magnesium aluminum oxide spinel, r2SCAN-optimized structure by QSGW → calculated bandgap energy 10.26 eV
cesium tin triiodide (Pnma, no. 62), lattice parameters and atomic positions from r2SCAN+rVV10 by r2SCAN with spin-orbit coupling (remark: it relaxed far from the starting structure) → calculated bandgap energy 0.51 eV
K$_2$CuGa$_3$Se$_6$ (C2/c, no. 15) by HSE06+D3 → calculated bandgap energy 2.53 eV
caesium chromate (Pnma, no. 62) by hybrid DFT (HSE06) → calculated bandgap energy 4.79 eV
tetragonal bismuthyl chloride, lattice parameters and atomic positions from r2SCAN+rVV10 by r2SCAN0 → calculated bandgap energy 4.57 eV; vs expt.: band gap = 3.21 eV (undoped)
SrSn$_2$Se$_4$ (Fdd2, no. 43) by HSEsol (remark: it relaxed far from the starting structure) → calculated bandgap energy 1.87 eV
CdSb-type zinc monoantimonide, r2SCAN-optimized structure by HISS → calculated bandgap energy 0.79 eV; vs expt.: band gap = 0.53 eV (orthorhombic Pbca)
ReO3-type scandium trifluoride by RPBE → calculated bandgap energy 6.03 eV
rocksalt barium monotelluride (Fm$\bar{3}$m, no. 225), lattice parameters and atomic positions from r2SCAN+rVV10 by HLE17 → calculated bandgap energy 2.49 eV
Ag$_5$SbS$_4$ (Cmc2$_1$, no. 36) by hybrid DFT (HSE06) → calculated bandgap energy 1.56 eV; vs expt.: band gap = 1.62 eV (stephanite, powder, diffuse reflectance spectroscopy)
Ba4B11O20F (Cmc21) by vdW-DF2 → calculated bandgap energy 4.61 eV
antifluorite rubidium sulphide by r2SCANh → calculated bandgap energy 2.92 eV
NaYTe$_4$O$_{10}$ (P4$_2$/nbc, no. 133) by B3LYP → calculated bandgap energy 4.82 eV
monoclinic lithium metazirconate by optB88-vdW → calculated bandgap energy 3.93 eV; vs expt.: smallest direct gap = 5.5 eV (powder, UV-vis diffuse reflectance)
chalcopyrite cadmium tin diarsenide by MS2 → calculated bandgap energy 0.00 eV; vs expt.: band gap = 0.23 eV (chalcopyrite, infrared absorption)
pyrite-type platinum diantimonide (Pa$\bar{3}$, no. 205), r2SCAN-optimized structure by HISS → calculated bandgap energy 0.15 eV; vs expt.: band gap = 0.1 eV (pyrite, indirect, optical absorption)
RbPb$_2$Br$_5$ (I4/mcm, no. 140) by r2SCAN0 → calculated bandgap energy 4.80 eV; vs expt.: optical gap = 3.47 eV (polarized optical absorption edge)
mercury thiochromite (Fd$\bar{3}$m, no. 227), r2SCAN-optimized structure by G0W0 from r2SCAN → calculated bandgap energy 1.02 eV; vs expt.: optical gap = 1.4 eV (optical absorption edge)
silver tantalate (R3c, no. 161) by vdW-DF3-opt2 → calculated bandgap energy 1.85 eV
Ba4Ru3O10 (Cmce) by RPBE → calculated bandgap energy 0.20 eV
tetragonal TlS (I4/mcm) by r2SCAN-L → calculated bandgap energy 0.71 eV; vs expt.: band gap = 1.1 eV (single crystal)
sulvanite Cu$_3$VS$_4$, r2SCAN-optimized structure by r2SCANh → calculated bandgap energy 1.86 eV; vs expt.: band gap = 1.3 eV (infrared absorption edge)
yttrium gallium garnet (YGG) by HSEsol → calculated bandgap energy 5.44 eV; vs expt.: band gap = 6.6 eV (garnet, 298 K)
Sr$_2$ZnSn$_2$OS$_6$ (P$\bar{4}$2$_1$m, no. 113), r2SCAN-optimized structure by G0W0 from r2SCAN → calculated bandgap energy 3.78 eV; vs expt.: band gap = 3.52 eV